compound & space group & case & theory & cell volume per atom [Å3/atom] & observed \\
\hline
Sr3ScCrO6 & R-3c & - & PBE+U & 13.9 & - \\
hexagonal FeTe & - & under uniaxial strain of +1% in the [0001] direction & MACE-MPA-0 (machine-learned potential) & 18.6 & unstrained FeTe (P63/mmc): volume = 17.67 Å³/atom (diffraction) \\
tetragonal TmMnP2 & No. 129 & - & DFT-PBE & 16.1 & - \\
RhTe & P63/mmc & - & PET-OMAD-S (machine-learned potential) & 19.7 & volume = 19.51 Å³/atom (diffraction) \\
orthorhombic In2Ga2P3Sb & No. 38 & under uniaxial strain of -0.8% in the [100] direction & DFT-PBE & 25.8 & - \\
tetragonal Be3ZnO4 & No. 121 & - & DFT-PBEsol & 8.0 & - \\
α-Si3N4 & P31c & +0.8% uniaxial strain along [0001] & DFT-PBEsol & 10.6 & unstrained Si3N4 (P31c): volume = 10.49 Å³/atom (diffraction) \\
cubic Tl2AgAsI6 & No. 225 & at 2 GPa & WC & 34.9 & - \\
KNaTaNbO6 & Pmmm & - & DFT-PBE & 12.8 & - \\
zinc-blende GaSb & No. 216 & under uniaxial strain of -2.4% in the [001] direction & PET-OMAD-S+D3(BJ) (machine-learned potential) & 27.3 & - \\
hexagonal WMo3S6Se2 & No. 187 & - & PET-OMat-S+D3(BJ) (machine-learned potential) & 18.1 & - \\
tetragonal Cs2SiCl2F4 & No. 139 & biaxially strained by +1% in the (110) plane & vdW-DF-C09 & 20.6 & - \\
tetragonal SrGeCl4 & No. 129 & - & rev-vdW-DF2 & 25.1 & - \\
GeCN2O & P21 & - & DFT-PBEsol & 9.5 & - \\
orthorhombic Ti2SeS & No. 44 & biaxially strained by -1.5% in the (100) plane & GFN1-xTB (tight binding) & 16.5 & - \\
TaZr2N3 & I4/mmm & - & DFT-PBEsol & 11.3 & - \\
rhombohedral Bi2Se3 & - & - & PBE+D3(BJ) & 28.1 & volume = 28.38 Å³/atom (diffraction) \\
orthorhombic Y6Co2Sn & No. 71 & - & DFT-PBE & 25.3 & - \\
monoclinic ZnGeN2 & No. 14 & biaxially strained by +1.5% in the (001) plane & MACE-MPA-0 (machine-learned potential) & 12.7 & unstrained ZnGeN2 (Pna21): volume = 11.40 Å³/atom (diffraction) \\
hexagonal CoCu & No. 187 & - & DFT-PBEsol & 11.0 & - \\
Hf2Ag & I4/mmm & at 6 GPa & MACE-MPA-0 (machine-learned potential) & 19.7 & - \\
cubic NbMnCoAl & No. 216 & - & WC & 12.9 & - \\
cubic Si & No. 206 & - & DFT-PBEsol & 18.0 & volume = 18.26 Å³/atom (diffraction) \\
tetragonal Sr2TiNbO6 & No. 123 & - & MACE-MPA-0 (machine-learned potential) & 13.0 & - \\
hexagonal SiGe & No. 186 & - & DFT-PBEsol & 21.4 & - \\
TiS & P-6m2 & +1% uniaxial strain along [0001] & GFN1-xTB (tight binding) & 15.7 & unstrained TiS (R-3m): volume = 14.86 Å³/atom (diffraction) \\
hexagonal CuIn2GeO6 & No. 187 & biaxially strained by -1.5% in the (11-20) plane & DFT (LDA) & 11.5 & - \\
trigonal CdZnSSe & No. 156 & - & PBE+D3(BJ) & 23.8 & - \\
CoAgRu2 & P6/mmm & - & DFT-PBE & 16.9 & - \\
tetragonal TaVS5 & No. 107 & - & SevenNet-l3i5 (machine-learned potential) & 31.9 & - \\
TaMo2 & Fmmm & - & PET-OMat-S (machine-learned potential) & 16.5 & - \\
CdTiPAs & R3m & - & PET-MAD-S 1.6 (machine-learned potential) & 24.7 & - \\